Calculated properties

compound & space group & case & theory & remark & result & measured \\
\hline
Mg₃Sc₆O & R3̄m & neutral vacant Sc site (site 2 of 2), 40-atom cell & PBEsol & - & density of states within about 0.4 eV of the Fermi energy 1.263 states/eV per atom & - \\
Mo₆GaSi & Pm3̄ & - & r²SCAN & - & density of states within about 0.4 eV of the Fermi energy 0.447 states/eV per atom & - \\
RuPd₇ & Fm3̄m & Mn-on-Ru substitution, 1 in 4 & HSE06 & doubtful: the cells may be in different spin or electronic states, so their differences needn't come from the stated change & density of states within about 0.4 eV of the Fermi energy 0.528 states/eV per atom & - \\
BaLaTe₂ & R3̄m & Se-on-Te substitution, 1 in 14 & vdW-DF & doubtful & density of states within about 0.4 eV of the Fermi energy 0.802 states/eV per atom & - \\
RhPt₃Cu₁₂ & P4/mmm & - & TPSS & - & density of states within about 0.4 eV of the Fermi energy 0.586 states/eV per atom & - \\
Co₂PtPdSi₂ & P4mm & Fe-on-Co substitution, 25% Fe & PBEsol & - & density of states within about 0.4 eV of the Fermi energy 0.705 states/eV per atom; spin polarization around the Fermi energy -46.58 %; net spin magnetic moment per cell 3.191 Bohr magnetons; highest spin magnetic moment among all atomic sites 1.969 Bohr magnetons & - \\
NbMo₄Pt₂Cu & P4̄m2 & neutral Nb on the Pt site, 32-atom cell & HSE06 & - & density of states within about 0.4 eV of the Fermi energy 0.570 states/eV per atom & - \\
ScMn₆Ge₆ & P6/mmm & - & HSE06 & - & density of states within about 0.4 eV of the Fermi energy 0.441 states/eV per atom; spin polarization around the Fermi energy -39.14 %; highest spin magnetic moment among all atomic sites 3.365 Bohr magnetons & ordered moment = 1.94 μB (for Mn, 300 K, neutron powder diffraction) \\